DFT results

MACE-MPA-0 (machine-learned potential) run on aluminum antimonide, +4.5% biaxial strain in the (111) plane finished: energy relative to the unstrained structure = 36.34 meV atom⁻¹, ⟨σ∥⟩ (tension positive) = 3.974 GPa
DFT (PBEsol) run on Cr4AlN3 (P63/mmc) finished: mass density = 5.955 g cm⁻³, mean distance to the closest neighbouring atom = 2.061 angstrom, a-axis length = 2.837 angstrom, c-axis length = 22.17 angstrom, Cr-site bond distance averaged over the first neighbor shell = 1.999 angstrom
rev-vdW-DF2 run on Cu1 Mg1 O2 (#129) finished: volume per atom = 13.2 Å³/atom
PET-MAD-S 1.6 (machine-learned potential) run on ReGe2 (I4/mmm) (remark: without LO-TO splitting) finished: top zone-centre optical mode = 244 cm⁻¹
DFT (PBEsol) run on Ba1 F8 Sr3 (#166), +1% biaxial strain in the (0001) plane (remark: doubtful) finished: mh* (harmonic average over directions) = 2.916 m0
PBE+D3(BJ) run on Janus SnSSe finished: calculated Eg^dir = 1.221 eV
PET-OMat-S (machine-learned potential) run on Cu2InAlO4 (C2/m), +1% biaxial strain in the (010) plane finished: energy relative to the unstrained structure = 2.289 meV atom⁻¹, ⟨σ∥⟩ (tension positive) = 3.057 GPa
optB88-vdW run on Co2 Ni1 O4 Pd1 (#10), -0.75% biaxial strain in the (100) plane (remark: doubtful) finished: N(E) within ~0.2 eV of EF = 0.232 states/eV per atom
WC run on SiS2 (P42/mnm) finished: volume per atom = 17.3 Å³/atom [observed: SiS2 (I-42d): volume = 21.34 Å³/atom (diffraction)]
DFT (PBE) run on Al1 As2 In2 N1 (#156) finished: N(E) within ~0.2 eV of EF = 0.124 states/eV per atom
PBE+D3(BJ) run on Ga2 Se1 Te1 (#187), -1% uniaxial strain along [1-100] finished: average Poisson strain = 0.248 %
DFT (PBEsol) run on Co3Rh (P-6m2) finished: in-plane ρλ product = 6.356 10⁻¹⁶ Ω m², c-axis resistivity scaling figure of merit (ρ0λ) = 7.311 10⁻¹⁶ Ω m²